- PdS2O7 (palladium(II) disulfate) in P2_1, #4: r2SCAN+rVV10 theoretical density 3.45 g cm⁻³, energy above the lowest-energy combination of other phases 12 meV/atom, cohesive energy per atom 4.18 eV atom⁻¹
- GdThC2Br in Cm: r2SCAN+rVV10 calculated VBM–CBM gap 0.00 eV
- SrBeGe in P6_3/mmc, #194: r²SCAN average volume per atom 22.0 A^3/atom
- Hf2Pt3Al3 in P6_3/mmc, #194: PBE ΔHf -0.78 eV atom⁻¹
- K2FeIO6 in Fm-3m: r2SCAN+U average volume per atom 12.1 A^3/atom
- ReNClF4 in P-1, #2: r2SCAN+rVV10 theoretical density 4.73 g cm⁻³, cohesive energy per atom 4.23 eV atom⁻¹
- ThMn4Al8 in I4/mmm: r²SCAN maximum on-site magnetic moment 2.93 μ_B, magnetization 0.00 T, absolute value of the spin polarization at EF 0.0 %, energy gain of the FM state over the most stable alternative spin configuration -7 meV per magnetic atom
- SrMo2O2(P2O7)2 in P2_1/c, #14: r2SCAN+U average volume per atom 12.8 A^3/atom
- Bi2Se2S in P3m1, #156: HSE06 calculated VBM–CBM gap 1.25 eV
- Li4TiO4 (lithium orthotitanate) in Cmcm, #63: r²SCAN bulk elastic modulus 87 GPa
- TiSiSb in P4/nmm, #129: PBE average volume per atom 18.1 A^3/atom
- karrooite (MgTi2O5) in Cmcm: r2SCAN+U ΔHf -3.27 eV atom⁻¹; vs experiment: formation enthalpy -2509 kJ/mol (298 K, NIST-JANAF thermochemical tables)